RbAu2PS4 (I222) by r2SCAN-L -> volume 26.2 Å³ per atom
tetragonal Ni2PdRuGe2 (P4mm, tetragonal) by hybrid DFT (HSE06) -> volume 13.0 Å³ per atom
rhombohedral GaAl3P2Bi2 (R3m, rhombohedral) by DFT-PBEsol -> volume 25.7 Å³ per atom
orthorhombic ZrIBr2 (Ama2, orthorhombic) by vdW-DF-cx -> volume 31.2 Å³ per atom
tetragonal Cu2LiSbS4 (I-4, tetragonal) by PET-OMat-S (machine-learned potential) -> volume 20.4 Å³ per atom
TiAl3-type InPd3 (I4/mmm, tetragonal), under biaxial strain of +2% in the (110) plane by DFT-PBEsol -> volume 15.9 Å³ per atom
rhombohedral ZnBeS2 (R3m, rhombohedral), under biaxial strain of -1.6% in the (0001) plane by MACE-MPA-0 (machine-learned potential) -> volume 16.9 Å³ per atom
SrGaSb (P3m1) by DFT-PBEsol -> volume 28.5 Å³ per atom
monoclinic AuAgTa10 (C2/m, monoclinic) by PET-OMat-S (machine-learned potential) -> volume 18.1 Å³ per atom
33R-silicon carbide (R3m, rhombohedral), under biaxial strain of +1.5% in the (0001) plane by DFT (r2SCAN) -> volume 10.6 Å³ per atom [experimental value: unstrained SiC (P3m1): volume 10.34 Å³/atom (diffraction)]
orthorhombic AlGa3P3N (Amm2, orthorhombic) by r2SCAN+D3(BJ) -> volume 17.4 Å³ per atom
rhombohedral Pb4Mg3S7 (R-3m, rhombohedral), uniaxially strained by +1.5% along [0001] by PET-MAD-S 1.6 (machine-learned potential) -> volume 22.8 Å³ per atom
rhombohedral WCs3O3F3 (R3, rhombohedral) by DFT (LDA) -> volume 20.0 Å³ per atom
hexagonal Al3Pd2Y (P6/mmm, hexagonal), under biaxial strain of -1.5% in the (10-10) plane by PET-OMat-S (machine-learned potential) -> volume 17.4 Å³ per atom
tetragonal Ag2Ca3Ge (P4/mmm, tetragonal) by AM05 -> volume 23.7 Å³ per atom
CdZn3SeTe3 (Amm2), -0.5% biaxial strain in the (010) plane by DFT (LDA) -> volume 27.2 Å³ per atom